Simulation summary

LDA run on CsCl-type ScRu finished: mean atomic volume = 15.5 Å3/atom; vs expt.: volume 16.43 Å³/atom (diffraction)
TM run on Mg2AgGaTe4 (I-42m), +4.5% uniaxial strain along [001] finished: mean atomic volume = 31.7 Å3/atom
HSE06 run on Sc5Ni3 (P4/mmm) finished: mean atomic volume = 18.3 Å3/atom
SOGGA run on HfCu (P4/nmm) finished: C13 = 118.3 GPa, C33 = 202.2 GPa, C44 = 79.71 GPa, polycrystalline Poisson's ratio ν (Hill average) = 0.305, polycrystalline P-wave velocity = 4.275 km s⁻¹, transverse sound velocity vt of the polycrystalline aggregate = 2.266 km s⁻¹
PET-OMat-S (machine-learned potential) run on V2TaSn (Cmcm), (001) in-plane biaxial strain of -2.25%, no out-of-plane cell relaxation finished: ΔE vs. the undeformed cell = 19.23 meV per atom, mean in-plane stress (negative in compression) = -8.852 GPa
PBEsol run on GeO2 (Ama2) finished: Debye temperature ΘD from the average sound velocity = 302.7 K; vs expt.: GeO2 (rutile, P42/mnm): Debye temperature 773.3 K (293 K, from elastic constants, Hill average of single-crystal elastic constants, ultrasonic pulse)
v2-sregTM run on HfAuAl (F-43m) finished: directional harmonic mean hole mass ⟨1/mh*⟩⁻¹ = 1.001 mₑ
PBEsol+D3(BJ) run on BaSrBeAs2 (Cmc2_1) (remark: doubtful: it includes the strain energy of another functional's geometry) finished: formation enthalpy = -0.87 eV per atom
vdW-DF-cx run on Y2Co2RhSn (C2/m), using the Y2Co2RhGe cell parameters finished: density of states N(E) averaged over approximately EF ± 0.2 eV = 0.829 states/eV per atom
PET-MAD-S 1.6 (machine-learned potential) run on In3Ga3AlSb7 (R3m) finished: mean atomic volume = 31.6 Å3/atom
HSE12s run on CaYPt4In2 (P-6m2) finished: density of states N(E) averaged over approximately EF ± 0.2 eV = 0.460 states/eV per atom
r2SCAN run on AuAgCl6 (P312), applied [0001]–[1-100] shear of +2.25% finished: ΔE vs. the undeformed cell = 0.309 meV per atom, shear stress component = 0.184 GPa
MACE-MPA-0 (machine-learned potential) run on Ti2As3S (P4mm) finished: GH = 56.00 GPa, E_Hill = 143.9 GPa, C11 = 166.9 GPa, C12 = 84.30 GPa, C13 = 71.16 GPa, C33 = 218.7 GPa
r2SCAN run on InAl4P3Sb2 (R3m) finished: theoretical electronic band gap = 0.86 eV
HSE06 run on Pb2SnS2Te (P-3m1) finished: mean atomic volume = 28.3 Å3/atom
rev-vdW-DF2 run on PtPd2In (P4/mmm) (remark: without LO-TO splitting) finished: maximum zone-center phonon frequency (no LO-TO splitting) = 195 1/cm
PET-OMat-S (machine-learned potential) run on InAlPAs (P3m1), -4.5% uniaxial strain along [1-100] finished: ΔE vs. the undeformed cell = 14.44 meV per atom, uniaxial stress (+ tensile, − compressive) = -4.003 GPa
PBEsol0 run on BeZnS2 (P3m1), -3% [1-100] uniaxial strain finished: theoretical electronic band gap = 4.49 eV
LDA run on ZrAgSi (P-6m2) finished: formation enthalpy = -0.44 eV per atom
r2SCAN run on Cu2CdGeSe3Te (Cm), +0.5% [010] uniaxial strain finished: cell parameter a = 8.328 Å, unit cell dimension b = 8.339 Å, lattice parameter c = 6.962 Å, D_calc = 5.743 g/cm3, average nearest-neighbor distance = 2.465 Å, shortest Se–neighbor distance in the first coordination shell = 2.411 Å
r2SCAN run on CaMgSi (Pnma) finished: theoretical min. direct gap = 0.172 eV; vs expt.: band gap 0.26 eV (photoemission)
SevenNet-l3i5 (machine-learned potential) run on Zr6InZn (Pm-3) finished: bulk elastic modulus = 82 GPa
HSE06 run on BeCuGaS3 (Cm), on the lattice of BeCuGaSe3 finished: minimum optical phonon frequency ω_min at the Γ point (imaginary modes negative) = 43.57 1/cm
HSE06 run on BaBiBS4 (C2/m) finished: theoretical electronic band gap = 2.80 eV; vs expt.: band gap 2.34 eV (experimental value quoted from Geng et al.)